| Compound | Space group | System | Theory | Remark | Formation energy from the elements [eV atom⁻¹] | observed |
|---|---|---|---|---|---|---|
| GaBAsSb | No. 160 | - | DFT (PBE) | - | 0.06 | - |
| ScGaN2 | No. 166 | - | DFT (r2SCAN) | - | -1.18 | - |
| NbSeS | - | freestanding sheet | DFT (PBEsol) | doubtful: it includes the strain energy of another functional's geometry | -0.99 | - |
| Pb2CuWO6 | No. 87 | - | DFT (PBEsol) | - | -1.48 | - |
| GaAlO3 | No. 148 | - | DFT (PBE) | - | -2.41 | - |
| InGaAl4N6 | Cm | - | PET-OMAD-S+D3(BJ) (machine-learned potential) | - | -1.12 | - |
| NaSb | No. 14 | - | AM05 | doubtful: it includes the strain energy of another functional's geometry | -0.30 | formation enthalpy -62.75 kJ/mol (298.15 K, National Bureau of Standards selected value) |
| BaTiIr6Si4 | No. 191 | - | PET-OMat-S (machine-learned potential) | - | -0.51 | - |
| Ga2InAlSb4 | P3m1 | - | PBE+D3 | - | -0.13 | - |
| GeTiO3 | Pm-3m | - | SevenNet-l3i5 (machine-learned potential) | - | -1.93 | - |
| Li2HOCl | No. 62 | - | WC | doubtful: it includes the strain energy of another functional's geometry | -1.71 | - |
| Sn2Si3GeP8 | Pm | - | DFT (r2SCAN) | - | 0.10 | - |
| Ag2Cu7Sn3 | No. 156 | - | PBE+D3(BJ) | doubtful: it includes the strain energy of another functional's geometry | 0.06 | - |
| Pt2SiGe | No. 26 | - | DFT (r2SCAN) | doubtful: it includes the strain energy of another functional's geometry | -0.56 | - |
| Sr4PdO6 | No. 167 | - | DFT (PBE) | - | -2.22 | - |
| Ta3VB4 | No. 6 | - | LAK | doubtful: it includes the strain energy of another functional's geometry | -0.83 | - |
| TaNbN2 | Pmmn | - | PET-MAD-S 1.6 (machine-learned potential) | - | -1.12 | - |
| Fe3MnNi2B6 | Amm2 | - | MACE-MPA-0 (machine-learned potential) | - | -0.33 | - |
| ZrTa2C3 | P-3m1 | - | DFT (PBEsol) | - | -0.79 | - |
| Zn3SeTe2 | I4/mmm | - | DFT (PBEsol) | - | -0.22 | - |
| KAuH2O2 | No. 6 | - | DFT (PBEsol) | - | -0.79 | - |
| GaS | P63mc | - | PBE+D3 | - | -0.73 | GaS (P63/mmc): formation enthalpy -194.1 kJ/mol, or -1.006 eV/atom (298 K) |
| NbFeSb half-Heusler | - | - | DFT (PBEsol) | - | -0.42 | - |
| Mo2GeSi3 | No. 38 | - | DFT (PBE) | - | -0.40 | - |